Computed values

titanium iron tin carbide Ti₂Fe₄SnC (P4/mmm, #123), -1.2% isotropic strain within the (100) plane by DFT (LDA) → unit-cell edge length c 5.666 Å, density ρ 8.505 g/cm3, average nearest-neighbor distance ⟨d_NN⟩ 2.367 Å, shortest Fe–neighbor distance in the first coordination shell 2.321 Å, d_max from Fe to its first coordination shell 2.784 Å, relative change in the (100) interplanar spacing 1.242 %
intermetallic Na₄CdTl₃ (P4̄m2, #115), -1% isotropic strain within the (100) plane by DFT-PBE → unit-cell edge length c 7.594 Å, density ρ 6.296 g/cm3, average nearest-neighbor distance ⟨d_NN⟩ 3.242 Å, shortest Cd–neighbor distance in the first coordination shell 3.223 Å, d_max from Cd to its first coordination shell 3.279 Å, relative change in the (100) interplanar spacing 0.572 %
intermetallic Hf₂Ag (I4/mmm, #139), under 1.5 GPa by DFT-PBEsol (remark: doubtful) → unit-cell edge length c 11.73 Å
Ga₇P₅As₂ (R3m, #160), +1.5% isotropic strain within the (101̄0) plane by DFT-PBE → unit-cell edge length c 68.57 Å, density ρ 4.252 g/cm3, average nearest-neighbor distance ⟨d_NN⟩ 2.413 Å, shortest P–neighbor distance in the first coordination shell 2.406 Å, d_max from P to its first coordination shell 2.424 Å, relative change in the (101̄0) interplanar spacing -0.775 %
ordered Zr₀.₂₅Ti₀.₇₅Se₂ (P4̄m2, #115), -1% isotropic strain within the (100) plane by DFT-PBEsol → unit-cell edge length c 10.20 Å, density ρ 5.446 g/cm3, average nearest-neighbor distance ⟨d_NN⟩ 2.516 Å, shortest Ti–neighbor distance in the first coordination shell 2.496 Å, d_max from Ti to its first coordination shell 2.561 Å, relative change in the (100) interplanar spacing 0.215 %
BiAlO3 (R-3) by DFT-PBEsol (remark: doubtful) → unit-cell edge length c 19.50 Å
hcp elemental ruthenium, -2.4% isotropic strain within the (101̄0) plane by DFT-PBE → unit-cell edge length c 4.187 Å, density ρ 12.60 g/cm3, average nearest-neighbor distance ⟨d_NN⟩ 2.611 Å, shortest Ru–neighbor distance in the first coordination shell 2.611 Å, d_max from Ru to its first coordination shell 2.739 Å, relative change in the (101̄0) interplanar spacing 1.631 %; vs expt.: unstrained Ru (P63/mmc): a = 2.704, c = 4.279 Å (293 K, graphical extrapolation from 303 K, X-ray diffraction); unstrained Ru (hexagonal, P63/mmc): density 12.3 g/cm³ (298 K)
Al5P2As3 (I-4m2), +1% uniaxial strain along [100] by DFT-PBEsol → unit-cell edge length c 27.82 Å, density ρ 3.182 g/cm3, average nearest-neighbor distance ⟨d_NN⟩ 2.414 Å, shortest P–neighbor distance in the first coordination shell 2.389 Å, d_max from P to its first coordination shell 2.397 Å, ⟨ε_⊥⟩ -0.264 %
SbFeO₃ (R3m, #160), uniaxial [11̄00] strain of +3% by DFT (LDA) → unit-cell edge length c 6.690 Å, density ρ 6.622 g/cm3, average nearest-neighbor distance ⟨d_NN⟩ 1.931 Å, shortest O–neighbor distance in the first coordination shell 1.883 Å, d_max from O to its first coordination shell 2.090 Å, ⟨ε_⊥⟩ -0.931 %
potassium trifluorocobaltate(II) (P4/mmm, #123), uniaxial [100] strain of -3% by DFT-PBEsol → unit-cell edge length c 4.087 Å, density ρ 3.993 g/cm3, average nearest-neighbor distance ⟨d_NN⟩ 2.154 Å, shortest K–neighbor distance in the first coordination shell 2.810 Å, d_max from K to its first coordination shell 2.881 Å, ⟨ε_⊥⟩ 1.055 %; vs expt.: unstrained KCoF3 (cubic perovskite, Pm-3m): density 3.821 g/cm³ (298 K, X-ray density)
manganese mercury sulfide MnHg₂S₃ (I4̄m2, #119), +1.5% isotropic strain within the (100) plane by DFT-PBEsol → unit-cell edge length c 17.45 Å, density ρ 6.482 g/cm3, average nearest-neighbor distance ⟨d_NN⟩ 2.453 Å, shortest Mn–neighbor distance in the first coordination shell 2.360 Å, d_max from Mn to its first coordination shell 2.367 Å, relative change in the (100) interplanar spacing -1.647 %
lead zinc sulfide PbZnS₂ (P6̄m2, #187) by rev-vdW-DF2 (remark: doubtful) → unit-cell edge length c 17.31 Å
copper cadmium manganese chloride Cu₂CdMnCl₆ (R3, #146) by DFT-PBEsol (remark: doubtful) → unit-cell edge length c 18.43 Å
cadmium magnesium tin oxide CdMgSn₂O₆ (R3, #146), +2.4% isotropic strain within the (112̄0) plane by DFT-PBE → unit-cell edge length c 14.99 Å, density ρ 6.039 g/cm3, average nearest-neighbor distance ⟨d_NN⟩ 2.097 Å, shortest O–neighbor distance in the first coordination shell 2.064 Å, d_max from O to its first coordination shell 2.333 Å, relative change in the (112̄0) interplanar spacing -1.785 %
MgCo6Ge6 (P6/mmm), -0.5% biaxial strain in the (10-10) plane by DFT-PBE → unit-cell edge length c 7.675 Å, density ρ 7.933 g/cm3, average nearest-neighbor distance ⟨d_NN⟩ 2.437 Å, shortest Co–neighbor distance in the first coordination shell 2.409 Å, d_max from Co to its first coordination shell 2.623 Å, relative change in the (101̄0) interplanar spacing 0.315 %; vs expt.: unstrained MgCo6Ge6 (P6/mmm): a = 5.071, c = 7.745 Å (diffraction)
wurtzite Si₀.₅Ge₀.₅ (P6₃mc, #186), +2.4% isotropic strain within the (101̄0) plane by DFT-PBEsol → unit-cell edge length c 6.618 Å, density ρ 3.761 g/cm3, average nearest-neighbor distance ⟨d_NN⟩ 2.411 Å, shortest Si–neighbor distance in the first coordination shell 2.411 Å, d_max from Si to its first coordination shell 2.464 Å, relative change in the (101̄0) interplanar spacing -1.032 %